DFT results

| compound | space group | case | method | result | experiment |
|---|---|---|---|---|---|
| KBr3 | R-3m | - | HSE06 hybrid DFT | lattice constant a 5.347 Å; lattice constant c 23.35 Å; density 2.403 g/cm³; mean distance to the nearest neighbour 2.745 Å; mean distance from Br to its nearest neighbour 2.536 Å | - |
| 3R-tungsten(IV) sulfide | - | - | rev-vdW-DF2 | lattice constant a 3.174 Å; lattice constant c 18.54 Å; density 7.638 g/cm³; mean distance to the nearest neighbour 2.417 Å; shortest distance from W to its first shell of neighbours 2.417 Å; longest distance from W to its first shell of neighbours 2.418 Å | a = 3.162, c = 18.5 Å (3R), density 7.73 g/cm³ (3R) |
| In2 N1 P1 | Pmm2, orthorhombic | - | r2SCAN meta-GGA | lattice constant a 3.839 Å; lattice constant b 11.81 Å; lattice constant c 5.314 Å; density 5.678 g/cm³; mean distance to the nearest neighbour 2.289 Å | - |
| Se1 Te2 | R3m, rhombohedral | at 0.5 GPa | r2SCAN+D3(BJ) | lattice constant a 4.048 Å; lattice constant c 19.19 Å; density 6.111 g/cm³; mean distance to the nearest neighbour 2.891 Å; shortest distance from Te to its first shell of neighbours 2.838 Å; longest distance from Te to its first shell of neighbours 2.997 Å | - |
| Ca1 Rh1 Si1 | P4/nmm, tetragonal | - | GGA-PBEsol | lattice constant a 4.075 Å; lattice constant c 6.911 Å; density 4.950 g/cm³; mean distance to the nearest neighbour 2.623 Å | - |
| ω-columbium | P6/mmm, hexagonal | -1.5% uniaxial strain along [1-100] | r2SCAN meta-GGA | lattice constant a 4.839 Å; lattice constant c 2.671 Å; density 8.451 g/cm³; mean distance to the nearest neighbour 2.671 Å; shortest distance from Nb to its first shell of neighbours 2.671 Å; longest distance from Nb to its first shell of neighbours 3.125 Å | unstrained Nb (bc cubic, Im-3m): density 8.57 g/cm³ (293 K) |
| WGe₂ (tungsten digermanide) | I4/mmm, tetragonal | +1% biaxial strain in the (001) plane | r2SCAN meta-GGA | lattice constant a 3.356 Å; lattice constant c 8.145 Å; density 11.91 g/cm³; mean distance to the nearest neighbour 2.668 Å; shortest distance from W to its first shell of neighbours 2.716 Å; longest distance from W to its first shell of neighbours 2.751 Å | unstrained WGe2 (I4/mmm): a = 3.32, c = 8.192 Å (powder, diffraction); unstrained WGe2 (MoSi2 type, I4/mmm): density 12.1 g/cm³ (X-ray density, Ge-rich limit of homogeneity range, X-ray powder diffraction) |
| Rh1 Sc1 Zn4 | F-43m, cubic | - | HSE06 hybrid DFT | lattice constant a 7.055 Å; density 7.744 g/cm³; mean distance to the nearest neighbour 2.627 Å; mean distance from Zn to its 6 nearest neighbours 2.494 Å | - |